Calculated properties

spinel Sn3N4 [Fd-3m], +5.4% shear strain between [110] and [001] by PET-OMat-S (machine-learned potential) → energy relative to the unstrained cell 15.68 meV/atom, shear stress 6.816 GPa
Cu4BN2Cl [P4/mmm, No. 123] by DFT (PBEsol) → density 5.775 g/cm³, mean distance to the nearest neighbour 1.863 Å, lattice constant a 3.923 Å, lattice constant c 6.136 Å, mean distance from the Cu site to its 2 nearest neighbours 2.010 Å
K4PI [R-3m] by DFT (PBEsol) (remark: without LO-TO splitting) → top optical phonon 216 cm⁻¹
NaMoS3 [Pm-3m, No. 221] by DFT (PBE) → density of states within about 0.2 eV of the Fermi level 0.564 states/eV per atom
In3Ga2Sb4As [R3m, No. 160] by MACE-MPA-0 (machine-learned potential) → shear modulus (Hill average) 19.87 GPa, Young's modulus (Hill average) 51.79 GPa, elastic constant C11 76.28 GPa, elastic constant C12 30.40 GPa, elastic constant C13 24.72 GPa, elastic constant C33 83.19 GPa
KCdCl3 [Pm-3m] by DFT (PBEsol) → lattice constant a 5.158 Å, density 3.121 g/cm³, mean distance to the nearest neighbour 2.792 Å [lab value: KCdCl3 (E24, Pnma): density 3.33 g/cm³]
Sn3SiO8 [C2/m, No. 12] by DFT (PBE) → calculated smallest direct gap 1.385 eV
Pd2NCl [P-4m2] by DFT-LDA → calculated band gap 0.00 eV
Cd2Zn3S3Se2 [R3m], -1.5% uniaxial strain along [0001] by r2SCAN meta-GGA → lattice constant a 4.037 Å, lattice constant c 48.86 Å, density 4.877 g/cm³, mean distance to the nearest neighbour 2.383 Å, shortest distance from Cd to its first shell of neighbours 2.508 Å, longest distance from Cd to its first shell of neighbours 2.628 Å
tetrataenite (FeNi), -2% biaxial strain in the (001) plane by r2SCAN meta-GGA → density of states within about 0.2 eV of the Fermi level 0.528 states/eV per atom, mean Fermi velocity 5.719 10⁵ m/s, spin polarisation near the Fermi level -48.58 %, largest spin moment on one atom 2.803 μB [lab value: unstrained Fe0.5Ni0.5 (alloy, Fm-3m): ordered moment 2.6 μB (for Fe, neutron diffraction and magnetometry)]
FePtNi2 [Pmma, No. 51] by EAM (force field) → lowest optical phonon at the zone centre (negative if imaginary) 80.13 cm⁻¹
SiO2 [P6222], +0.75% biaxial strain in the (10-10) plane by non-SCC DFTB (tight binding) → energy relative to the unstrained cell 0.987 meV/atom, mean in-plane stress, positive in tension 1.628 GPa
NiY2O4 [I4/mmm, No. 139] by DFT (PBEsol) → net moment 0.08 μB per atom
TiCoSi [P-62m, No. 189], +0.75% uniaxial strain along [0001] by DFT (PBEsol) → volume 12.7 Å³ per atom
NaCl-type potassium iodide by DFT (PBEsol) → shear modulus (Hill average) 6.15 GPa, Young's modulus (Hill average) 15.79 GPa, elastic constant C11 29.73 GPa, elastic constant C12 3.49 GPa, elastic constant C44 3.50 GPa [lab value: shear modulus 6.01 GPa (rock salt, single crystal, 298 K, Hill average of single-crystal constants, ultrasonic pulse), Young's modulus 14 GPa, C11 27.4 GPa (cubic, single crystal, 298 K), C12 4.5 GPa (295 K), C44 3.7 GPa (cubic, single crystal, 298 K)]
w-boron nitride [P6_3mc, No. 186], +1.6% biaxial strain in the (11-20) plane, other dimensions held by DFT (PBEsol) (remark: without LO-TO splitting) → top optical phonon 1094 cm⁻¹ [lab value: unstrained BN (hexagonal, AA' stacking, P63/mmc): highest zone-centre phonon 1366 cm⁻¹ (Raman spectroscopy)]
Cd3SnS4 [Pm-3m, No. 221] by PET-OMAD-S (machine-learned potential) (remark: without LO-TO splitting) → top optical phonon 235 cm⁻¹
WMoTe4, sheet by HSE06 hybrid DFT → calculated band gap 1.73 eV
Ga6PAs2Sb3 [Pm, No. 6] by PET-MAD-S 1.6 (machine-learned potential) → bulk modulus 57 GPa
trigonal tellurium, +2% uniaxial strain along [1-100] by PBE+D3(BJ) → lattice constant a 4.370 Å, lattice constant c 5.938 Å, density 6.553 g/cm³, mean distance to the nearest neighbour 2.911 Å, shortest distance from Te to its first shell of neighbours 2.909 Å, longest distance from Te to its first shell of neighbours 2.915 Å [lab value: unstrained Te (hexagonal chains, P3121): density 6.25 g/cm³ (298 K); unstrained Te (selenium type, hexagonal, P3121): a = 4.457, c = 5.929 Å]
GeSi7 [P-4m2, No. 115], -3% biaxial strain in the (001) plane by GFN1-xTB (tight binding) → energy relative to the unstrained cell 17.17 meV/atom, mean in-plane stress, positive in tension -4.269 GPa
FeNiB2 [I-4m2, No. 119] by SCAN → density of states within about 0.2 eV of the Fermi level 0.402 states/eV per atom, spin polarisation near the Fermi level 12.63 %, largest spin moment on one atom 1.467 μB
wurtzite indium antimonide, +0.8% biaxial strain in the (0001) plane by DFT (PBE) → energy relative to the unstrained cell 1.161 meV/atom, mean in-plane stress, positive in tension 0.631 GPa
CdHgAsI [R3m] by PET-MAD-S 1.6 (machine-learned potential) → energy of formation -0.28 eV per atom
Y3AlN4 [R-3m, No. 166] by r2SCAN meta-GGA → shear modulus (Hill average) 94.41 GPa, Young's modulus (Hill average) 241.4 GPa, elastic constant C11 310.4 GPa, elastic constant C12 138.0 GPa, elastic constant C13 90.08 GPa
HgZnTe2 [P63mc] by r2SCAN meta-GGA → bulk modulus 44 GPa
rock salt zirconium nitride [Fm-3m, No. 225] by DFT (PBE) (remark: without LO-TO splitting) → top optical phonon 478 cm⁻¹
AgIn [R-3m, No. 166] by PET-OMat-S (machine-learned potential) → energy of formation 0.00 eV per atom
Cu2AuAl [Fm-3m] by DFT (PBEsol) → volume 13.7 Å³ per atom
Hf4CN3 [I4/mmm, No. 139] by r2SCAN meta-GGA → lattice constant a 4.537 Å, lattice constant c 9.112 Å, density 13.60 g/cm³, mean distance to the nearest neighbour 2.253 Å, shortest distance from Hf to its first shell of neighbours 2.227 Å, longest distance from Hf to its first shell of neighbours 2.329 Å
titanium(III) phosphate [Cmcm, No. 63], +0.5% biaxial strain in the (010) plane by PET-OMAD-S (machine-learned potential) → energy relative to the unstrained cell 0.406 meV/atom, mean in-plane stress, positive in tension 1.237 GPa
BaAg2SnS4 [I222, No. 23] by GLLB-SC → calculated smallest direct gap 2.015 eV